Computed values

1. V3P (Pm-3n, #223): r²SCAN magnetic moment 0.00 μB per atom
2. LiYCu2P2 (P-3m1, #164): r²SCAN density 5.27 g/cm³, energy above competing phases -36 meV/atom, cohesive energy 4.28 eV/atom, states at Fermi level 0.05 per eV per atom
3. LuCo2AlO6 (Cmcm, #63), temperature: 300: Boltzmann equation in PET-MAD, on a structure that the potential relaxed and DFT didn't share of the lattice thermal conductivity that is tunnelling between modes at 300 K by the Boltzmann equation in a learned potential 2 %, share of the heat-carrying phonons' scattering that is by four-phonon collisions at 300 K by the Boltzmann equation in a learned potential 3 %, free path beyond which half of the heat is carried at 300 K by the Boltzmann equation in a learned potential 34.2 nm
4. bulk Janus 2H-MoSeS: r2SCAN+D4 calculated band gap 0.97 eV; vs experiment: MoSeS (Janus 1H monolayer, P3m1): optical gap = 1.75 eV (monolayer, 77 K, photoluminescence)